At the PET-OMAD-S (machine-learned potential) level, Zn4Mg2Se5Te (Cm) (ε_biax = +1% in the (100) plane) shows a mean atomic volume of 24.9 Å³/atom. According to optB86b-vdW, VNi7 intermetallic (Fm-3m) (remark: doubtful: it includes the strain energy of another functional's geometry) has a formation energy per atom of -0.09 eV per atom. According to r²SCAN, ZrV3 intermetallic (P4/nmm) (remark: without LO-TO splitting) has an ω_max(Γ) of 273 1/cm. At the GGA-PBEsol level, TaAu3Ni intermetallic (C2/c) shows a density of electronic states g(E) within roughly 0.2 eV on either side of the Fermi level of 0.450 states/eV per atom. According to r2SCAN+D3(BJ), GaAs5Se6Te3 (P3m1) (+3% (0001) biaxial strain, out-of-plane dimension fixed) has an average nearest-neighbor distance of 2.720 Å, a shortest Te–neighbor distance in the first coordination shell of 2.958 Å and a longest center-to-vertex distance in the Te coordination polyhedron of 2.995 Å. At the MACE-MPA-0 (machine-learned potential) level, Hf6GaN (R-3) shows a C11 of 160.6 GPa, a C12 of 87.95 GPa, a C13 of 72.60 GPa, a C33 of 224.1 GPa and a C44 of 25.75 GPa. According to PET-OMAD-S (machine-learned potential), Pb7Bi2 intermetallic (P-31m) has a mean atomic volume of 30.1 Å³/atom. According to r²SCAN, the iron ruthenium silicide Fe2Ru5Si (Pbam) (remark: not the ground state) has a density of electronic states g(E) within roughly 0.4 eV on either side of the Fermi level of 0.831 states/eV per atom, a spin polarization near the Fermi level of 38.01 %, a shear modulus (VRH average) of 125.6 GPa, an aggregate Young's modulus Y (VRH) of 325.5 GPa, a maximum site-projected spin moment of 2.937 μ_B and a ν (Hill average) of 0.295. According to PBEsol+SOC, HfZrRuNi intermetallic (P4mm) has a density of electronic states g(E) within roughly 0.2 eV on either side of the Fermi level of 0.768 states/eV per atom. According to r2SCAN+rVV10, the barium cadmium oxide BaCdO2 (P4/mmm) has a formation energy per atom of -1.85 eV per atom. At the r2SCAN+rVV10 level, the cadmium lanthanum manganese oxide CdLa2MnO6 (R3) (R3 atomic arrangement with 57% mixed pairs) shows a net magnetic moment μ of 0.30 μB/atom. At the AM05 level, Hf3B2N (P-3m1) (+2.4% uniaxial strain along [0001], other dimensions held) shows a calculated band gap of 0.00 eV. At the r²SCAN level, Al4NP2Sb (Ima2) shows a mean atomic volume of 19.3 Å³/atom. According to optPBE-vdW, Sr4Ni3PdIn4 intermetallic (Pm) (remark: doubtful: it includes the strain energy of another functional's geometry) has a formation energy per atom of -0.39 eV per atom. At the N12-SX level, Co2LiIO6 (R3) (ε_biax = +1.5% in the (10-10) plane) shows a calculated minimum vertical band gap of 2.536 eV. According to GGA-PBEsol, Hf6CuGa2 (P-62m) (at 8 GPa) has a mean atomic volume of 18.0 Å³/atom. At the SCAN+rVV10 level, the hafnium tantalum nickel silicide HfTa2NiSi4 (Pmm2) (under an applied pressure of 3 GPa) shows a calculated band gap of 0.00 eV. According to r²SCAN, the cadmium tantalum niobium oxide Cd4TaNbO9 (P3c1) has a conduction-band effective mass of 0.40 m0. According to r²SCAN, Zr4RuN4 (I4/m) has a reflectivity at 589 nm of 49.35 %, an index of refraction at 589 nm of 3.191, an extinction coefficient at 589 nm of 2.763, an index of refraction at 193 nm of 2.021 and an extinction coefficient at 193 nm of 1.785. At the SevenNet-l3i5 (machine-learned potential) level, SrMgCu4Sn2 (R-3m) shows a bulk elastic modulus of 65 GPa. According to r²SCAN, Co2Pd2Cu3 intermetallic (Imm2) ([100] axis strained by +2%, remaining dimensions unchanged) has a calculated band gap of 0.00 eV. At the MEAM (force field) level, MnFe5Ni intermetallic (R3m) shows a bulk elastic modulus of 169 GPa. According to r²SCAN, Nb2MnPd9 intermetallic (P4/mmm) has a density of electronic states g(E) within roughly 0.4 eV on either side of the Fermi level of 0.544 states/eV per atom, a spin polarization near the Fermi level of 12.42 %, a shear modulus (VRH average) of 86.65 GPa, an aggregate Young's modulus Y (VRH) of 226.0 GPa, a C11 of 279.9 GPa and a C12 of 152.7 GPa. At the SOGGA level, YTaN2O (Pmc21) (at 20 GPa) shows a calculated band gap of 0.67 eV. In experiments on YTaN2O (alloy, Pnma) at ambient pressure, the band gap is 2.1 eV (diffuse reflectance).